First-principles data

crystal  space group  case  method  remark  highest Γ-point phonon frequency [cm-1]  measured
HgMg3S3Se  P3m1  -  PET-OMat-S (machine-learned potential)  without LO-TO splitting  355  -
Ag2CeAs2  P-3m1  -0.5% biaxial strain in the (10-10) plane  GGA-PBE  without LO-TO splitting  169  -
tetragonal ordered Ta0.5Nb0.5Ru3  No. 123  -  PET-OMat-S (machine-learned potential)  without LO-TO splitting  195  -
orthorhombic ordered GeS0.5Se0.25Te0.25  No. 47  -  SevenNet-0 (machine-learned potential)  without LO-TO splitting  180  -
rhombohedral Bi2Te3  No. 166  +1.6% biaxial (0001) strain at constant perpendicular cell length  PET-OMAD-S+D3(BJ) (machine-learned potential)  without LO-TO splitting  132  unstrained Bi2Te3 (R-3m): highest zone-centre phonon 134 cm⁻¹ (single crystal, 298 K, A1g Raman mode, bulk, Raman spectroscopy)
rhombohedral ordered NaTa0.5Nb0.5O3  No. 146  (0001)-plane biaxial strain: -1.5%  SevenNet-0+D3(BJ) (machine-learned potential)  without LO-TO splitting  924  -
tetragonal LuNbO4  No. 115  lattice parameters set to ScNbO4 values  GGA-PBEsol  without LO-TO splitting  688  -
wurtzite GaN  No. 186  -  PET-MAD-S 1.6 (machine-learned potential)  without LO-TO splitting  682  highest zone-centre phonon 692 cm⁻¹ (300 K, inelastic x-ray scattering)
CdTiCl6  -  isolated sheet  GGA-PBEsol  without LO-TO splitting  375  -
rock-salt SnS  Fm-3m  -  GGA-PBEsol  doubtful; without LO-TO splitting  39  -
monoclinic Ir3Ni5Ge2Si6  No. 6  -  PET-OMat-S (machine-learned potential)  without LO-TO splitting  436  -
tetragonal ordered In0.5Al0.5Sb  No. 122  (001)-plane biaxial strain: +3%  PET-MAD-S 1.6+D3(BJ) (machine-learned potential)  without LO-TO splitting  300  -